Calculated properties

Sc2HfCu (No. 123) | LDA (remark: without LO-TO splitting) | highest optical phonon frequency at Γ: 212 cm^-1
SrPd2Al3 (No. 191) | HISS (remark: without LO-TO splitting) | highest optical phonon frequency at Γ: 366 cm^-1
SrInAlGe2 (P3m1) | r2SCAN (remark: without LO-TO splitting) | highest optical phonon frequency at Γ: 263 cm^-1
CsBrF2 (No. 166) | PET-MAD-S 1.6 (machine-learned potential) (remark: doubtful: it relaxed to a cell whose proportions differ from the given one's by over 8%; without LO-TO splitting) | highest optical phonon frequency at Γ: 472 cm^-1
ZrGeO4 (No. 65), +3% biaxial strain parallel to (001) | GAM (remark: without LO-TO splitting) | highest optical phonon frequency at Γ: 692 cm^-1 [experiment: unstrained ZrGeO4 (I41/a): highest zone-centre phonon = 802 cm⁻¹ (powder, Raman spectroscopy)]
Na2Ga2TeSe3 (No. 5) | PBEsol (remark: without LO-TO splitting) | highest optical phonon frequency at Γ: 249 cm^-1
CaZrPbO5 (No. 2), -1.2% axial strain in the [100] direction | PBEsol (remark: without LO-TO splitting) | highest optical phonon frequency at Γ: 689 cm^-1
WC (No. 225), lattice fixed to that of TiC | optB88-vdW (remark: without LO-TO splitting) | highest optical phonon frequency at Γ: 436 cm^-1
PdZn2 (Fm-3m), on the lattice of PdAl2 | LDA (remark: without LO-TO splitting) | highest optical phonon frequency at Γ: 186 cm^-1
ScPb (No. 63) | r2SCAN (remark: without LO-TO splitting) | highest optical phonon frequency at Γ: 202 cm^-1
InSiTe3 (No. 162), -2.4% axial strain in the [1-100] direction | r2SCAN+D3(BJ) (remark: without LO-TO splitting) | highest optical phonon frequency at Γ: 491 cm^-1
SrLiIn4Pd2 (Immm) | HSE06 (remark: without LO-TO splitting) | highest optical phonon frequency at Γ: 450 cm^-1